Calculated properties

At the DFT-PBEsol level, Au3Cr (space group No. 221) (on the lattice of CrIr3) shows a lowest optical phonon at the zone centre (negative if imaginary) of 140.5 cm⁻¹.
According to hybrid DFT (HSE06), Pt2BaAs (space group No. 122) (-2% uniaxial strain along [110]) (remark: doubtful) has a density of states within about 0.2 eV of the Fermi level of 0.207 states/eV per atom.
At the PBE0+SOC level, HfAl2O5 (space group No. 15) shows a calculated smallest direct gap of 6.757 eV.
According to DFT-PBEsol, KSePS (space group No. 9) has a static dielectric constant of 8.2.
According to r²SCAN+D3(BJ), GaSeI (space group No. 12) has a volume of 31.9 Å³ per atom.
According to DFT (r2SCAN), LaPd2Al (space group Pmmn) has a volume of 21.1 Å³ per atom.
At the BEEF-vdW level, Sr2Mo4SiGe3C2 (space group I4mm) shows a density of states within about 0.4 eV of the Fermi level of 0.503 states/eV per atom and an energy of mixing from SrMo2Si2C and SrMo2Ge2C in the P4/mmm structure of -0.316 meV/atom.
According to DFT (LDA), InTaO4 (space group Cmmm) has a lowest optical phonon at the zone centre (negative if imaginary) of 64.92 cm⁻¹.
According to DFT (r2SCAN), AuTa2Zr2 (space group No. 139) has a resistivity times mean free path, ρλ (along c) of 13.54 10⁻¹⁶ Ω m².
At the HISS level, VMn2O4 (space group No. 12) (on the lattice of Zn2VO4) shows a largest spin moment on one atom of 4.105 μB.
According to DFT-PBEsol, BeLiAs (space group No. 186) has an elastic Debye temperature of 566.2 K.
According to hybrid DFT (HSE06), CaVNiAs2 (space group I-4m2) (on the lattice of SrVNiAs2) has a net magnetic moment of 0.23 μB per atom.
According to optB86b-vdW, ZnHg4STe4 (space group Imm2) (remark: doubtful: it includes the strain energy of another functional's geometry) has a formation energy of -0.15 eV per atom.
According to r²SCAN+D3(BJ)-ATM, Ga3GeCN3 (space group No. 6) (remark: without LO-TO splitting) has a highest zone-center phonon frequency of 759 cm⁻¹.
At the PET-MAD-S 1.6 (machine-learned potential) level, KRb2Ag3Sb2 (space group R-3m) shows a bulk modulus of 18 GPa.
According to MEAM (force field), Ni2Co2FeMn3 (space group No. 21) has a volume of 11.6 Å³ per atom.
At the mBJ level, ordered In0.5Al0.5S (space group No. 9) shows a calculated band gap of 1.24 eV.
At the DFT (r2SCAN) level, ordered Cd0.5Zn0.5SiP2 (space group No. 82) shows a mean electron effective mass of 0.42 electron masses.
At the DFT (r2SCAN) level, La3CdO (space group No. 221) (remark: without LO-TO splitting) shows a highest zone-center phonon frequency of 337 cm⁻¹.
At the DFT (r2SCAN) level, AlPt2Sc3 (space group No. 71) (-2% biaxial strain in the (001) plane) shows a lowest optical phonon at the zone centre (negative if imaginary) of 62.95 cm⁻¹.
According to hybrid DFT (HSE06), Zn2IrY3 (space group No. 123) has a formation energy of -0.59 eV per atom.
At the vdW-DF-cx level, SnInCd2Sr (space group No. 42) shows a calculated band gap of 0.00 eV.
According to BEEF-vdW, PtSb2 (space group Fm-3m) (remark: without LO-TO splitting) has a highest zone-center phonon frequency of 124 cm⁻¹. In experiments on PtSb2 (Pa-3), the highest zone-centre phonon is 202 cm⁻¹ (single crystal, 295 K, far-infrared reflectivity).
At the PET-OMat-S (machine-learned potential) level, Ag2GeSSe2 (space group No. 36) shows a formation energy of -0.20 eV per atom.
According to SevenNet-0 (machine-learned potential), K5H4F (space group No. 166) has a shear modulus (Hill average) of 10.52 GPa, a Young's modulus (Hill average) of 27.08 GPa, an elastic constant C11 of 35.07 GPa, an elastic constant C12 of 14.98 GPa, an elastic constant C13 of 13.42 GPa and an elastic constant C33 of 36.67 GPa.
At the PET-OMAD-S (machine-learned potential) level, rock-salt RbH shows a Poisson's ratio (Hill average) of 0.253, a longitudinal speed of sound in a polycrystal of 3.155 km/s, a transverse speed of sound in a polycrystal of 1.815 km/s and an elastic Debye temperature of 202.2 K.
At the hybrid DFT (HSE06) level, Cr8Al3B (space group P422) shows a density of states within about 0.4 eV of the Fermi level of 0.536 states/eV per atom.
At the HSEsol level, BTe (space group No. 164) shows a calculated smallest direct gap of 3.487 eV.
At the HISS level, α-Ti (space group No. 194) (-1.2% biaxial strain in the (10-10) plane) shows a calculated band gap of 0.00 eV. Experiment gives unstrained Ti (P63/mmc) a band gap of 0 eV (a metal, no gap).
At the hybrid DFT (HSE06) level, MoVSi3Ge (space group No. 8) shows a lowest optical phonon at the zone centre (negative if imaginary) of 189.8 cm⁻¹.
According to evGW@r²SCAN, BiSBr (space group P21/m) (+1.6% biaxial strain in the (100) plane, other dimensions held) has a calculated band gap of 2.72 eV. Experimentally, unstrained BiSBr (Pnma) has an optical gap of 1.96 eV (optical absorption).
According to GFN1-xTB (tight binding), ordered In0.25Ga0.75P0.25As0.75 (space group No. 160) (+3% uniaxial strain along [1-100]) (remark: without LO-TO splitting) has a highest zone-center phonon frequency of 336 cm⁻¹.